formula	symmetry	case	functional	remark	result	measured
ordered ZnS0.5Se0.5	P3m1	(0001)-plane biaxial strain: +1%	r2SCAN	-	calculated smallest direct gap 2.070 eV	-
ZnSnO2	P4mm	at 3 GPa	LDA	-	hole mass (harmonic mean over directions) 0.587 m_e	-
Sr2MgWSe6	I4/m	-	r2SCAN	doubtful	density of states within about 0.2 eV of the Fermi level 0.230 states/eV per atom	-
GaInPAs	Cm	-	PBEsol	-	density 5.036 g/cm³; mean distance to the nearest neighbour 2.432 Å; lattice constant a 13.51 Å; lattice constant b 4.072 Å; lattice constant c 11.56 Å; β of the conventional cell 115.4 °	-
ordered InTe0.5Se0.5	R3m	-	PBEsol0	-	calculated smallest direct gap 0.923 eV	-
ZnCo6GeC2	P4/mmm	-	r2SCAN	-	volume 10.1 Å³/atom	-
SnCu3Ag3Sb	Pmm2	at 4 GPa	PBEsol	-	lattice constant a 4.427 Å; lattice constant b 5.729 Å; lattice constant c 4.996 Å; density 9.889 g/cm³; mean distance to the nearest neighbour 2.743 Å; shortest distance from Ag to its first shell of neighbours 2.724 Å	-
niobium(IV) sulfide	-	two-dimensional crystal	rSCAN	-	work function 6.28 eV	-
tetragonal silicon(IV) sulfide	-	-	HSE06	-	calculated band gap 3.73 eV	-
Ga3ScO6	R3	-	PBEsol	-	electron effective mass 0.31 m_e	-
Ni13Y3B2	P6/mmm	(0001)-plane biaxial strain: +1.5%	CHGNet 0.3.0 (machine-learned potential)	-	volume 13.0 Å³/atom	-
ordered Cd0.2Zn0.8S	P3m1	(0001)-plane biaxial strain: +1%	r2SCAN	-	lattice constant a 3.901 Å; lattice constant c 31.78 Å; density 4.237 g/cm³; mean distance to the nearest neighbour 2.354 Å; shortest distance from S to its first shell of neighbours 2.328 Å; longest distance from S to its first shell of neighbours 2.537 Å	-
PbSiBi2	R3m	-	PBE+D3	-	density of states within about 0.2 eV of the Fermi level 0.416 states/eV per atom	-
In3GaSb4	P-43m	-	PBEsol	-	bulk modulus 45 GPa	-
Ga2InLuO6	R3	using the ScInGa2O6 cell parameters	PBEsol	-	mean distance to the nearest neighbour 1.966 Å; mean distance from the Lu site to its 6 nearest neighbours 2.193 Å	-
SnZr2Hf2O10	R-3m	-	MACE-MPA-0 (machine-learned potential)	without LO-TO splitting	highest zone-center phonon 605 cm-1	-
PtK2C2	P-3m1	(11-20)-plane biaxial strain: +4.5%	GW (G₀W₀@PBE)	-	calculated band gap 1.86 eV	-
GaLuO3	C2/m	-	PBE	-	electron effective mass 0.33 m_e	-
Co3Ge2Se2	R-3m	-	PET-OMat-S (machine-learned potential)	-	bulk modulus 95 GPa	-
Cu2SrAs2	P-3m1	-	r2SCAN	-	volume 20.6 Å³/atom	-
elemental iron	I4/mmm	uniaxially strained by -1.2% along [001]	MACE-MPA-0 (machine-learned potential)	-	volume 10.3 Å³/atom	unstrained Fe (Im-3m): volume = 11.78 Å³/atom (298 K, diffraction)
PbSn2SiO8	C2	-	MACE-MPA-0+D3(BJ) (machine-learned potential)	-	bulk modulus 101 GPa	-
CsCl-type AgLa	Pm-3m	-	r2SCAN+rVV10	without LO-TO splitting	highest zone-center phonon 101 cm-1	-
wurtzite aluminium nitride	-	(10-10) biaxial strain, ε∥ = -2.4%, ε⊥ = 0	WC	-	calculated band gap 4.30 eV	unstrained AlN (wurtzite, P63mc): band gap = 6.0 eV (300 K)